Calculated properties

Crystal, Space group, System, Theory, Remark, Result, expt.
GdO, R3m, -, PBE, -, V/N 19.5 Å3/atom, -
Lu3Sc2N5, R-3m, -, PBE, -, length of lattice vector a 3.298 Å; c 40.34 Å; ρ_calc 8.977 g/cm^3; mean nearest-neighbour distance 2.322 Å, -
HfSnSe4, P4/mmm, at a pressure of 4 GPa, PBE, -, V/N 23.8 Å3/atom, -
V2S5, I4/mmm, -, PBEsol, -, average DOS within approximately ±0.2 eV of the Fermi level 0.672 states/eV per atom, -
Ni6Si2Ge, P-6, -, PBE, -, V/N 11.5 Å3/atom, -
GaAl2PAs2, P3m1, "+1% uniaxial strain along [0001], other dimensions held", HSE06@PBE, -, calculated band-gap energy 1.91 eV, -
NiPt, P-6m2, -, PBEsol, -, "average DOS within approximately ±0.2 eV of the Fermi level 1.721 states/eV per atom; spin polarization ratio near the Fermi energy -73.88 %; max. atomic spin moment ms 0.777 μ_B; isotropically averaged Drude plasma energy 6.233 eV; free-carrier plasma energy in the ab plane 6.755 eV; ħω_p,c 5.030 eV", "Ni0.5Pt0.5 (alloy, Fm-3m): ordered moment 0.28 μB (for Ni, magnetic diffuse neutron scattering)"
D022 NbPd3, -, +0.8% equibiaxial strain in (100), r2SCAN, -, V/N 15.4 Å3/atom, unstrained NbPd3 (I4/mmm): volume 14.90 Å³/atom (diffraction)
layered LiCoO2, R-3m, -, PBEsol, -, second-order elastic constant C33 225.7 GPa; second-order elastic constant C44 62.99 GPa; polycrystalline Poisson's ratio ν (Hill average) 0.259; polycrystalline longitudinal sound velocity 7.417 km s⁻¹; shear sound speed (polycrystalline) 4.230 km s⁻¹; θD from the mean sound velocity 703.0 K, "Poisson's ratio 0.24 (pulse-echo ultrasound), longitudinal speed of sound 6.961 km/s (polycrystal, 95% dense, ultrasonic pulse-echo), transverse speed of sound 4.09 km/s (roughly, at 95% of full density, by pulse-echo ultrasound, on a textured polycrystal)"
TaNbCN, P3m1, "(10-10) in-plane biaxial strain of -3.6%, no out-of-plane cell relaxation", PBEsol, without LO-TO splitting, highest optical phonon frequency at Γ 777 cm-1, -
PF4Br, P4/nmm, -, PET-MAD-S 1.6 (machine-learned potential), -, heat of formation -2.15 eV/atom, -
cubic CsPbBr3, Pm-3m, at a pressure of 2 GPa, PBE, -, V/N 39.4 Å3/atom, CsPbBr3 (Pm-3m) at ambient pressure: volume 40.45 Å³/atom (diffraction)
YNbSe2Te2, P-6m2, -, rSCAN, -, average DOS within approximately ±0.2 eV of the Fermi level 0.904 states/eV per atom, -
BaPS3, P21/c, -, r2SCAN, -, calculated band-gap energy 3.47 eV, "band gap 4.3 eV (powder, 295 K, UV-vis diffuse reflectance)"
matlockite-type BaFCl, -, -, r2SCAN, -, V/N 23.3 Å3/atom, volume 23.25 Å³/atom (diffraction)
TiNbN2, P2/m, -, r2SCAN, -, average DOS within approximately ±0.4 eV of the Fermi level 0.421 states/eV per atom, -
As, Pm-3m, -, LDA, -, V/N 19.2 Å3/atom, As (R-3m): volume 21.53 Å³/atom (diffraction)
Pt4PbBi2Sb, Pmm2, +3% equibiaxial strain in (001), SevenNet-l3i5 (machine-learned potential), -, energy relative to the unstrained structure 14.17 meV atom⁻¹; average in-plane stress (σxx + σyy)/2 (tensile > 0) 3.148 GPa, -
rhombohedral LiNbO3, R3c, -0.75% equibiaxial strain in (0001), MACE-MPA-0 (machine-learned potential), -, V/N 11.1 Å3/atom, "unstrained LiNbO3 (R3c): volume 10.62 Å³/atom (293 K, diffraction)"
ordered LiTa0.5Nb0.5O3, R-3, at a pressure of 8 GPa, PET-OMat-S+D3(BJ) (machine-learned potential), -, V/N 10.2 Å3/atom, -
benitoite-type BaZrSi3O9, -, -3% equibiaxial strain in (0001), HSE06, -, calculated minimum direct band gap 6.716 eV, -
BaCd2CSe, P3m1, -, PET-MAD-S 1.6+D3(BJ) (machine-learned potential), -, V/N 23.4 Å3/atom, -
Co2PtPd, I4/mmm, -, PBE, -, "ħω_p,c 6.058 eV; ⟨ρλ⟩ (orientational average) 6.882 10⁻¹⁶ Ω m²; resistivity–mean free path product in the basal plane 6.734 10⁻¹⁶ Ω m²; c-axis resistivity–mean free path product 7.200 10⁻¹⁶ Ω m²", -
BaSrCrBiO6, F-43m, -, PBE, -, length of lattice vector a 8.361 Å; ρ_calc 6.614 g/cm^3; mean nearest-neighbour distance 2.143 Å, -
Si4C3Ge, P3m1, -, rVV10, -, length of lattice vector a 3.069 Å; c 13.55 Å; ρ_calc 3.320 g/cm^3; mean nearest-neighbour distance 1.969 Å, -
MgAl2HfO6, P4/mmm, at a pressure of 6 GPa, PBE, without LO-TO splitting, highest optical phonon frequency at Γ 894 cm-1, -
wurtzite MgO, P63mc, -, PBE, -, lowest zone-center optical phonon frequency (negative if imaginary) 185.9 cm-1, -
PdMoTe4, P-3m1, on the lattice of PtMoTe4, LDA (VWN), -, calculated band-gap energy 0.00 eV, -
Ba3HfZr2O9, Cmmm, +1.2% [100]/[001] shear strain, PBE, -, calculated minimum direct band gap 3.474 eV, -
Nb3Si, I-4, -2.25% equibiaxial strain in (001), PBE, -, average DOS within approximately ±0.4 eV of the Fermi level 0.719 states/eV per atom; energy relative to the unstrained structure 11.49 meV atom⁻¹; average in-plane stress (σxx + σyy)/2 (tensile > 0) -5.771 GPa, -
WMo2VS8, P3m1, -, PBE+D3(BJ), -, V/N 17.1 Å3/atom, -
anatase (TiO2), -, -1% equibiaxial strain in (110), Buckingham (force field), -, energy relative to the unstrained structure 1.454 meV atom⁻¹; average in-plane stress (σxx + σyy)/2 (tensile > 0) -2.072 GPa, -